Pb4Te3Se (Pm-3m) by DFT-PBEsol -> K0 47 GPa
LiMgPdSn (F-43m, no. 216) by PET-OMAD-S (machine-learned potential) -> K0 77 GPa
hexagonal hafnium diboride by DFT-PBEsol -> K0 266 GPa [experiment: bulk modulus = 210 GPa (298 K, derived from measured Young's and shear moduli; common value for TiB2, ZrB2 and HfB2)]
ScPb3Se4 (Pm-3m, no. 221) by DFT-PBEsol -> K0 58 GPa
Hf2CP (P-3m1) by DFT (r2SCAN) -> K0 182 GPa
TaWMo2 (Fm-3m, no. 225) by DFT-PBEsol -> K0 276 GPa
NbMoCN (P3m1, no. 156) by DFT (r2SCAN) -> K0 329 GPa
gallium arsenide, -1.2% uniaxial strain along [110] by DFT-PBEsol -> K0 72 GPa [experiment: unstrained GaAs (zincblende, F-43m): bulk modulus = 75.5 GPa (300 K)]
ScInAlN3 (P3m1, no. 156), +1% uniaxial strain along [0001] by DFT-PBEsol -> K0 207 GPa
antifluorite sodium sulfide, -3% biaxial strain in the (110) plane by DFT-PBEsol -> K0 35 GPa [experiment: unstrained Na2S (antifluorite, Fm-3m): bulk modulus = 49.4 GPa]
GaAl2P2N (Cm, no. 8) by DFT-PBEsol -> K0 109 GPa
Mg4Te3Se (Cm, no. 8) by PET-OMAD-S (machine-learned potential) -> K0 37 GPa
Ti (P6/mmm), at 3 GPa by DFT-PBEsol -> K0 130 GPa [experiment: Ti (ω, P6/mmm) at ambient pressure: bulk modulus = 138 GPa]
LiRhIn2 (Fm-3m, no. 225) by PET-OMAD-S (machine-learned potential) -> K0 98 GPa
antifluorite lithium telluride, at 4.5 GPa by DFT-PBEsol -> K0 44 GPa
half-Heusler TiNiGe (F-43m, no. 216) by DFT-PBE -> K0 146 GPa
RbYS2 (R-3m, no. 166), -0.8% biaxial strain in the (0001) plane by DFT-PBEsol -> K0 48 GPa
AuCu3-type ScIn3 (Pm-3m, no. 221) by DFT-PBEsol -> K0 66 GPa
zinc blende beryllium sulfide (F-43m, no. 216), at 6 GPa by DFT-PBEsol -> K0 120 GPa [experiment: BeS (F-43m) at ambient pressure: bulk modulus = 105 GPa]
inverse perovskite Ba3PbO by PET-OMAD-S (machine-learned potential) -> K0 38 GPa
gold(I) sulfide (Pn-3m, no. 224) by DFT (r2SCAN) -> K0 79 GPa [experiment: bulk modulus = 16.4 GPa (cubic cuprite-type, powder, 300 K, diamond-anvil cell synchrotron XRD)]
RuIr (P4/mmm) by MACE-MPA-0 (machine-learned potential) -> K0 392 GPa
B2 TaMo, on the lattice of WMo by EAM (force field) -> K0 263 GPa
TiNbB (P3m1, no. 156) by DFT-PBEsol -> K0 146 GPa